Zr₂CBi₂ (space group R3̄m, #166) by r2SCAN+rVV10 -> enthalpy of formation -0.61 eV per atom
ScZrCuZn (space group F-43m) by r2SCAN meta-GGA -> magnetic moment 0.28 μ_B/atom
Tl3ReO5 (space group I4mm) by r2SCAN meta-GGA -> DOS effective mass of electrons mde 4.25 m_0, smallest principal value of the conduction-band effective mass tensor 1.27 m_0, heaviest principal electron mass 3.92 m_0, splitting between the lowest and next conduction bands at the conduction band minimum 1.18 eV, valence-band DOS effective mass 2.31 m_0, lowest hole effective mass in any crystal direction 1.08 m_0
disodium tellurite (space group P2₁/c, #14) by r2SCAN meta-GGA -> enthalpy of formation -1.63 eV per atom; vs measured: formation enthalpy = -1003 kJ/mol
BaAu (space group Pnma, #62) by r2SCAN meta-GGA -> mean atomic volume 33.5 Å³ per atom; vs measured: volume = 32.83 Å³/atom (diffraction)
K2GeBr6 (space group Fm-3m) by r2SCAN meta-GGA -> D_calc 3.71 g/cm3, energy relative to the most stable decomposition products 60 meV atom⁻¹, cohesive energy per atom 2.72 eV per atom
Tl₂Nb₃S₆ (space group R32, #155) by r2SCAN+rVV10, from the optical spectrum -> plasma frequency ωp of the free electrons 2.05 eV
TlF (space group P4/nmm) by r2SCAN+rVV10 -> hole effective mass in the heaviest direction 2.36 m_0, vertical energy spacing from the valence band edge to the next band below 1.46 eV, minimum interband spacing to the next-higher band over near-edge electron states 0.43 eV, minimum VB1–VB2 splitting over states near the VBM 1.02 eV, heavier-carrier mean m* 2.05 m_0, ratio of the larger to the smaller of the average electron and hole effective masses 5.71
LaSbTe (space group P4/nmm, #129) by r2SCAN meta-GGA -> enthalpy of formation -1.48 eV per atom
A15 Zr₃Sn (space group Pm3̄n, #223) by r2SCAN meta-GGA -> magnetic moment 0.23 μ_B/atom
CaInAl (space group Pnma, #62) by r2SCAN meta-GGA -> enthalpy of formation -0.43 eV per atom
LiZn₂ScO₄ (space group R3̄m, #166) by a calculation of effective masses (r2SCAN on HSE06's structure, without spin-orbit coupling) -> lowest hole effective mass in any crystal direction 1.55 m_0, hole effective mass in the heaviest direction 12.01 m_0, vertical energy spacing from the valence band edge to the next band below 0.00 eV, minimum interband spacing to the next-higher band over near-edge electron states 1.03 eV, minimum VB1–VB2 splitting over states near the VBM 0.00 eV
ordered Cs₀.₅K₀.₅NbO₃ (space group R3m, #160) by r2SCAN meta-GGA (remark: without LO-TO splitting) -> maximum zone-center phonon frequency (no LO-TO splitting) 856 1/cm
ThOsBN (space group P4/nmm, #129) by r2SCAN meta-GGA -> magnetic moment 0.00 μ_B/atom
RaTeCl6 (space group R-3m) by r2SCAN+rVV10 -> enthalpy of formation -1.58 eV per atom
SrCo₂PtO₆ (space group Cmmm, #65) by r2SCAN meta-GGA -> magnetic moment 0.17 μ_B/atom